According to anisotropic Eliashberg theory in PBEsol, B2 PdBe has a superconducting transition temperature from anisotropic Eliashberg theory of 0.9 K. According to anisotropic Eliashberg theory in PBEsol, Ba2PdCd (Amm2) has a superconducting transition temperature from anisotropic Eliashberg theory of 0.2 K. At the anisotropic Eliashberg theory in PBEsol level, Ti3MoC4 (R-3m) shows a superconducting transition temperature from anisotropic Eliashberg theory of 8.1 K. At the anisotropic Eliashberg theory in PBEsol level, Ba2Bi (I4/mmm) shows a superconducting transition temperature from anisotropic Eliashberg theory of 0.8 K. At the anisotropic Eliashberg theory in PBEsol level, Ra3Sr (Pm-3m) shows a superconducting transition temperature from anisotropic Eliashberg theory of 0.0 K. At the anisotropic Eliashberg theory in PBEsol level, Sc2NbMoC4 (R-3m) shows a superconducting transition temperature from anisotropic Eliashberg theory of 10.7 K. According to anisotropic Eliashberg theory in PBEsol, Li2HgIn (Fm-3m) has a superconducting transition temperature from anisotropic Eliashberg theory of 1.6 K. At the anisotropic Eliashberg theory in PBEsol level, PdAg3 (Pm-3m) shows a superconducting transition temperature from anisotropic Eliashberg theory of 0.0 K. At the anisotropic Eliashberg theory in PBEsol level, AgAu2 (I4/mmm) shows a superconducting transition temperature from anisotropic Eliashberg theory of 0.0 K. At the anisotropic Eliashberg theory in PBEsol level, Zr2Ga (I4/mcm) shows a superconducting transition temperature from anisotropic Eliashberg theory of 1.8 K. As measured, Zr2Ga (I4/mcm) has a superconducting temperature of 0.38 K (C16). According to anisotropic Eliashberg theory in PBEsol, BaOs2P2 (I4/mmm) has a superconducting transition temperature from anisotropic Eliashberg theory of 0.0 K. According to anisotropic Eliashberg theory in PBEsol, Li6SiSb (P4/mmm) has a superconducting transition temperature from anisotropic Eliashberg theory of 0.0 K. According to anisotropic Eliashberg theory in PBEsol, titanium diantimonide (I4/mcm) has a superconducting transition temperature from anisotropic Eliashberg theory of 0.0 K. According to anisotropic Eliashberg theory in PBEsol, SrPtAs (I4_1md) has a superconducting transition temperature from anisotropic Eliashberg theory of 0.6 K. In the lab, SrPtAs (P63/mmc) shows a superconducting temperature of 2.4 K (by magnetisation, on a polycrystal). At the anisotropic Eliashberg theory in PBEsol level, HfTc2Al (Fm-3m) shows a superconducting transition temperature from anisotropic Eliashberg theory of 6.8 K. According to anisotropic Eliashberg theory in PBEsol, Ni2PtIn5 (R-3m) has a superconducting transition temperature from anisotropic Eliashberg theory of 0.0 K. According to anisotropic Eliashberg theory in PBEsol, AlP2 (Pa-3) has a superconducting transition temperature from anisotropic Eliashberg theory of 2.7 K. According to anisotropic Eliashberg theory in PBEsol, Sr2AgCd (Fm-3m) has a superconducting transition temperature from anisotropic Eliashberg theory of 0.2 K. At the anisotropic Eliashberg theory in PBEsol level, BaIrAs (P2_13) shows a superconducting transition temperature from anisotropic Eliashberg theory of 0.0 K. According to anisotropic Eliashberg theory in PBEsol, RaIn2Ga2 (I4/mmm) has a superconducting transition temperature from anisotropic Eliashberg theory of 0.0 K. At the anisotropic Eliashberg theory in PBEsol level, Ir3Si (I4/mcm) shows a superconducting transition temperature from anisotropic Eliashberg theory of 1.0 K. According to anisotropic Eliashberg theory in PBEsol, orthorhombic tungsten phosphide has a superconducting transition temperature from anisotropic Eliashberg theory of 0.7 K. Experiment gives WP (Pnma) a superconducting temperature of 0.84 K (by electrical resistivity, on a single crystal). According to anisotropic Eliashberg theory in PBEsol, ordered CuSe0.5S0.5 (P3m1) has a superconducting transition temperature from anisotropic Eliashberg theory of 1.7 K. According to anisotropic Eliashberg theory in PBEsol, Ba5Tl2In3Sn (P-6m2) has a superconducting transition temperature from anisotropic Eliashberg theory of 0.4 K. According to anisotropic Eliashberg theory in PBEsol, PdCdSb (F-43m) has a superconducting transition temperature from anisotropic Eliashberg theory of 0.0 K. At the anisotropic Eliashberg theory in PBEsol level, YScB4 (Pmmm) shows a superconducting transition temperature from anisotropic Eliashberg theory of 0.4 K. According to anisotropic Eliashberg theory in PBEsol, LuBe5 (P6/mmm) has a superconducting transition temperature from anisotropic Eliashberg theory of 0.3 K. According to anisotropic Eliashberg theory in PBEsol, TcBe2 (P6_3/mmc) has a superconducting transition temperature from anisotropic Eliashberg theory of 1.3 K. According to anisotropic Eliashberg theory in PBEsol, L12 TiIr3 has a superconducting transition temperature from anisotropic Eliashberg theory of 0.4 K. At the anisotropic Eliashberg theory in PBEsol level, Y2BeGe2 (P4/mbm) shows a superconducting transition temperature from anisotropic Eliashberg theory of 0.2 K. At the anisotropic Eliashberg theory in PBEsol level, Ti4Re3Al (Im-3m) shows a superconducting transition temperature from anisotropic Eliashberg theory of 3.1 K. At the anisotropic Eliashberg theory in PBEsol level, LaGe5 (Immm) shows a superconducting transition temperature from anisotropic Eliashberg theory of 5.8 K. As measured, LaGe5 (Immm) has a superconducting temperature of 7 K (by magnetic susceptibility and resistivity, on a powder).